Computed values

FeAsP [P2/m], on the lattice of RuAsP | DFT (PBEsol) | theoretical E$_{gap}$: 0.18 eV
ordered SrMn$_{2}$Si$_{1.5}$Ge$_{0.5}$ [#38] | PBEsol+DMFT | theoretical E$_{gap}$: 0.00 eV
SrAg$_{3}$Al$_{2}$ [#191], -1.5% uniaxial strain along [0001] | HLE17 | theoretical E$_{gap}$: 0.00 eV
SrMnO3 [R-3c], spins ferromagnetic | DFT (PBEsol) | theoretical E$_{gap}$: 0.00 eV [experimental value: SrMnO3 (4H hexagonal perovskite, P63/mmc): band gap = 2.5 eV (film, UV-Vis transmission)]
Li$_{2}$AgAsI$_{6}$ [#148] | HSE06 hybrid DFT | theoretical E$_{gap}$: 2.48 eV
BaSiP2O8 [C2/m] | HSE06 hybrid DFT | theoretical E$_{gap}$: 7.43 eV
C$_{6}$H$_{12}$S$_{2}$ [#2], at 1 GPa | HSE06+D3 | theoretical E$_{gap}$: 3.33 eV
PbO [Cmce], on the lattice of SnO | HSE06@PBE | theoretical E$_{gap}$: 2.40 eV [experimental value: unstrained PbO (tetragonal, P4/nmm): band gap = 1.9 eV (indirect)]
Al$_{3}$BAs$_{3}$Sb [#38] | r2SCANh | theoretical E$_{gap}$: 1.49 eV
ordered Hf$_{0.5}$Zr$_{0.5}$B [#123] | vdW-DF-C09 | theoretical E$_{gap}$: 0.00 eV
AlMo$_{5}$ [#65] | r2SCAN meta-GGA | theoretical E$_{gap}$: 0.00 eV
Xe [#194], at 4 GPa | HISS | theoretical E$_{gap}$: 8.12 eV [experimental value: Xe (Fm-3m) at ambient pressure: band gap = 9.33 eV (limit of the j=3/2 exciton series)]
NaBrF2 [R-3m], at 15 GPa | DFT (PBEsol) | theoretical E$_{gap}$: 0.42 eV
Nb$_{3}$Zr$_{2}$W$_{3}$ [#71], on the lattice of Nb3V2W3 | HISS | theoretical E$_{gap}$: 0.00 eV
BaSiO$_{3}$ [#19], -2.4% biaxial strain in the (001) plane | SCAN0 | theoretical E$_{gap}$: 7.45 eV
Al$_{4}$N$_{3}$P [#160], on the lattice of Ga4N3P | r2SCAN+rVV10 | theoretical E$_{gap}$: 0.00 eV
FeCoPt [#194], at 4.5 GPa | r2SCAN meta-GGA | theoretical E$_{gap}$: 0.00 eV
CaSbO$_{3}$ [#148] | HSE06 hybrid DFT | theoretical E$_{gap}$: 2.60 eV
ordered Cs$_{0.5}$Na$_{0.5}$BiTi$_{2}$O$_{6}$ [#38] | HSE06 hybrid DFT | theoretical E$_{gap}$: 4.21 eV
Y$_{5}$AgSe$_{8}$ [#82] | HSE06 hybrid DFT | theoretical E$_{gap}$: 2.37 eV
BaCa3S4 [Cmmm], Cmmm order | B1WC | theoretical E$_{gap}$: 3.16 eV
CaSn$_{4}$Se$_{5}$ [#166] | HSE06 hybrid DFT | theoretical E$_{gap}$: 0.25 eV
Nb$_{2}$WS$_{4}$Te$_{2}$ [#156] | r2SCAN+D3(BJ) | theoretical E$_{gap}$: 0.00 eV
Nb$_{2}$V$_{2}$Si$_{3}$ [#12] | DFT (PBEsol) | theoretical E$_{gap}$: 0.00 eV
2H-BaNiO3 [P63/mmc], +1% biaxial strain in the (0001) plane | M06-SX | theoretical E$_{gap}$: 3.80 eV
ordered Ag$_{2}$Al$_{0.5}$Ga$_{0.5}$ [#26] | HSE06 hybrid DFT | theoretical E$_{gap}$: 0.00 eV
orthorhombic SrSnO$_{3}$ [#62], +3.6% shear strain between [001] and [010] | RS-DDH | theoretical E$_{gap}$: 4.35 eV [experimental value: unstrained SrSnO3 (perovskite, Pnma): optical gap = 4.06 eV]
SbGa3Se6 [P21/m] | HSE06+D3(BJ) | theoretical E$_{gap}$: 1.43 eV
rock-salt SnTe [#225], +0.5% uniaxial strain along [111] | M06-2X | theoretical E$_{gap}$: 2.20 eV [experimental value: unstrained SnTe (NaCl type, Fm-3m): band gap = 0.18 eV (at L)]
Pb$_{2}$HgS$_{2}$Cl$_{2}$ [#12] | SCAN+rVV10 | theoretical E$_{gap}$: 2.26 eV
4H-GaSe | SOGGA11 | theoretical E$_{gap}$: 1.33 eV [experimental value: GaSe (P63mc): band gap = 3.5 eV (film, 1 layer, 77 K, scanning tunnelling spectroscopy)]
MoPd3Rh5 [Imm2] | r2SCAN meta-GGA | theoretical E$_{gap}$: 0.00 eV